Simulation summary

When ZrAc₂MgO₆ in R3̄ is calculated with r2SCAN, the energy release (−ΔE) for reaction with water ice is 0.51 eV per molecule. As measured, CaF2 (fluorite, Fm-3m) has a formation enthalpy of -1219.6 kJ/mol (298.15 K). We ran r2SCAN on CaF2 in P42/mnm and found that its ΔHf is -4.16 eV per atom. We ran PBE on CrAl₂CoO₆ in Cm and found that its ρ is 4.36 g/cc, its E_hull (compound itself excluded from the hull) is 80 meV atom⁻¹ and its cohesion energy is 5.64 eV per atom. We ran PBE on Li2RhF7 in Cccm and found that its volume is 14.2 A^3/atom. We ran HSE06 on Na₂As₂Se₃S in P1 and found that its computed min. direct gap is 1.90 eV. We ran r2SCAN on SnCdNa₂ in P6₃/mmc and found that its bulk modulus B is 27 GPa. We ran r2SCANh on SnMg₂P₂Te in Cmc2₁ and found that its computed min. direct gap is 1.21 eV, its ρ is 3.61 g/cc and its E_hull (compound itself excluded from the hull) is 41 meV atom⁻¹. When CeCuGa in Pnma is calculated with r2SCAN, the max. atomic moment is 0.88 Bohr magnetons, the Js is 0.00 T, the absolute value of the spin polarization at EF is 0.0 % and the energetic preference for ferromagnetism over the lowest-lying alternative ordering is 0.0 meV per magnetic atom. We ran r2SCAN+rVV10 on Cr₂OBr₂ in Fddd and found that its ΔHf is -1.32 eV per atom. When Ir₄Zr₃HfSb₄ in P4̄3m is calculated with r2SCAN, the volume is 21.1 A^3/atom. When CoFe₅Mn₄ in P4mm is calculated with r2SCAN, the volume is 12.6 A^3/atom. We ran r2SCAN on SnGaIrEu in Amm2 and found that its net magnetization is 1.75 μB per atom. When MnCu in Pmna is calculated with r2SCAN, the volume is 12.9 A^3/atom. In the lab, LuVO4 (I41/amd) shows a band gap of 3.76 eV (optical absorption). We ran HSE06 on scheelite-type lutetium orthovanadate in I4₁/a and found that its computed min. direct gap is 4.17 eV. Experiment gives NaSn (I41/acd) a formation enthalpy of -12 kcal/mol (298 K). When NaSn in I41/amd is calculated with r2SCAN, the ΔHf is -0.17 eV per atom. We ran r2SCAN+U on Fe₃Ba₄O₁₀ in Cmce (remark: the magnetic order is undecided) and found that its max. atomic moment is 3.52 Bohr magnetons, its Js is 0.61 T, its absolute value of the spin polarization at EF is 89 % and its energetic preference for ferromagnetism over the lowest-lying alternative ordering is 0.4 meV per magnetic atom.